| Crystal | Space group | System | Functional | Remark | Enthalpy of formation [eV atom⁻¹] | observed |
|---|---|---|---|---|---|---|
| YPd2Zn | P63/mmc | - | r²SCAN | - | -0.83 | - |
| GdCoPbSi2 | Ama2 | - | HSE | doubtful: it includes the strain energy of another functional's geometry | -0.22 | - |
| magnesium titanate (MgTiO3) | R32 | R32-ordered, unlike-pair fraction 12% | GGA-PBEsol | - | -2.90 | MgTiO3 (R-3): formation enthalpy = -1570 kJ/mol (298 K, Kubaschewski's thermochemical tables) |
| In3Ga2AlP6 | Pm | - | PBEsol+D3 | doubtful: it includes the strain energy of another functional's geometry | -0.31 | - |
| VAu3 | P63/mmc | - | HSE | not the ground state | -0.11 | - |
| KHf2PbO6 | C2/c | - | GGA-PBEsol | - | -2.57 | - |
| ordered ZnSe0.25S0.25Te0.5 | Aem2 | - | PBEsol+D3 | doubtful: it includes the strain energy of another functional's geometry | -0.43 | - |
| In7Zn5 | Pmm2 | - | r2SCAN+SOC | - | 0.11 | - |
| FrK2AgAu2Bi2 | C2/m | - | GGA-PBEsol | - | -0.30 | - |
| Mn2AlInN | P4/mmm | - | RPA@PBEsol | doubtful: it includes the strain energy of another functional's geometry | -0.07 | - |
| Lu2Cu2SrPbS6 | Amm2 | - | GGA-PBEsol | - | -1.44 | - |
| HfZrVN2 | Cm | - | SOGGA | - | -1.56 | - |
| CuCo2CrO4 | C2/m | - | GGA-PBEsol | - | -0.92 | - |
| gold(III) bromide (AuBr3) | P21/c | - | MACE-MPA-0 (machine-learned potential) | doubtful: it includes the strain energy of another functional's geometry | -0.31 | formation enthalpy = -54.4 kJ/mol (298 K) |
| HfV4C5 | R-3m | - | GGA-PBEsol | - | -0.57 | - |
| HfTiZr2Pt2Si6 | Cm | - | DFT-LDA | doubtful: it includes the strain energy of another functional's geometry | -0.69 | - |
| Be3Cd3SeTe5 | P3m1 | - | HSE | - | -0.49 | - |
| U2NiAgSn2 | P-6m2 | - | AM05 | doubtful: it includes the strain energy of another functional's geometry | -0.02 | - |
| Tl2SbBi | Ima2 | - | GGA-PBEsol | - | 0.20 | - |
| AlGa4Sb3As2 | R3m | - | r2SCAN-L | doubtful: it includes the strain energy of another functional's geometry | -0.28 | - |
| Hf2Te3SeCl4 | Cm | - | r2SCAN-L | doubtful: it includes the strain energy of another functional's geometry | -1.29 | - |
| Hf6NiBi2 | P-62m | - | r²SCAN | - | -0.31 | - |
| Mg2Al | Cmcm | - | GGA-PBEsol | - | 0.03 | - |
| Zr2SnP | P63/mmc | - | N12 | - | -1.14 | - |
| Co4Si | I4/m | spins ferromagnetic | r²SCAN | - | -0.13 | - |
| NbAuAl | P63/mmc | - | GGA-PBEsol | - | -0.32 | - |
| Zr3VC3N | R3m | - | r²SCAN | - | -1.14 | - |
| NbWCo4 | F-43m | - | MACE-MPA-0 (machine-learned potential) | - | -0.06 | - |
| Nb2WMo4 | Fmm2 | - | PET-OMAD-S (machine-learned potential) | - | -0.03 | - |
| barium titanium sulfide (BaTiS3) | P4mm | - | MACE-MPA-0 (machine-learned potential) | - | -1.62 | - |
| MgVN2 | P63/mmc | - | OFR2 | - | -1.19 | - |
| Mg8Ag6AlSn | I4/mmm | - | r²SCAN | - | -0.15 | - |